First-principles data

Within HSE, Mn3O(CN2)2 in P-3m1 is found to have a calculated min. direct gap of 3.69 eV.
RbTlSn2Se6 in P1 was studied in r²SCAN, where its mean atomic volume equals 33.1 Å³ per atom.
Within r²SCAN, RbK2NpO4 in Pmna is found to have a mean atomic volume of 22.6 Å³ per atom.
NaPt3B in P6/mmm was studied in PBEsol with the coupling to phonons, where its Sommerfeld constant γ equals 4.17 mJ/(mol K²).
FeVF8 in P21 was studied in PBE+U, where its calculated band gap equals 2.79 eV.
zinc-blende CdSe in F-43m was studied in r²SCAN, where its mean atomic volume equals 28.9 Å³ per atom. When CdSe (P63mc) is measured, the volume is 28.05 Å³/atom (diffraction).
Within GGA-PBE, YFe2Ni2 in I4/mmm is found to have a mean atomic volume of 15.3 Å³ per atom.
filled skutterudite LaRh4P12 was studied in r²SCAN, where its theoretical density equals 5.75 g/cm3, its E_compound − E_competing phases equals 95 meV atom⁻¹, its cohesive energy (E_coh) equals 4.62 eV per atom and its DOS at E_F equals 0.59 per eV per atom.
Th2Re5Si5 in Amm2 was studied in r²SCAN, where its mean atomic volume equals 17.4 Å³ per atom.
Cs2TlGaF6 in Fm-3m was studied in PBEsol, Reuss's bound at 300 K, where its Reuss-averaged bulk modulus at 300 K (PBEsol) equals 34.8 GPa.
Within HSEsol, Cu2CdHfTe4 in Pma2 is found to have a calculated min. direct gap of 2.29 eV and a theoretical density of 6.59 g/cm3.
Fe3TiO6 in P1 was studied in r²SCAN+U, where its net magnetic moment μ equals 0.60 μB/atom.
α-chromia was studied in r²SCAN+U, where its G equals 120 GPa and its elastic modulus equals 308 GPa. In experiments on Cr2O3 (R-3c), the shear modulus is 129 GPa and the Young's modulus is 276 GPa (probably elevated).
Within GGA-PBE, ErSF in P4/nmm (remark: 4f moments left out) is found to have a net magnetic moment μ of 0.00 μB/atom.
CoReF6 in R-3 was studied in r²SCAN+U, where its theoretical density equals 5.75 g/cm3 and its E_compound − E_competing phases equals -33 meV atom⁻¹.
ThZrO4 in C2/c (compare: mixture) was studied in RPBE, where its electronic band gap from the Hammer–Hansen–Nørskov (RPBE) functional equals 4.28 eV.